First-principles data

| Compound | Symmetry | System | Theory | Atomic volume [Å3/atom] | expt. |
|---|---|---|---|---|---|
| AlWO4 | C2/m | - | r2SCAN+U | 9.9 | volume 9.78 Å³/atom (diffraction) |
| Al<sub>7</sub>CuLiO<sub>14</sub>H<sub>5</sub> | R3m | - | r2SCAN | 8.0 | - |
| Sb<sub>2</sub>Te<sub>7</sub> | C2/m | spin-restricted | rev-vdW-DF2 | 31.9 | - |
| AgCuSb2Se4 | C2/c | - | r2SCAN | 25.6 | - |
| Al<sub>3</sub>Be<sub>5</sub>B<sub>4</sub> | P-43m | - | r2SCAN | 9.6 | - |
| Nb2VO6 | P42/mnm | - | r2SCAN+U | 11.6 | - |
| NdLa<sub>4</sub>O<sub>3</sub> | P6<sub>3</sub>/mmc | - | r2SCAN | 22.6 | - |
| Pd<sub>4</sub>AgO<sub>5</sub> | P4<sub>2</sub>/m | - | r2SCAN | 12.9 | - |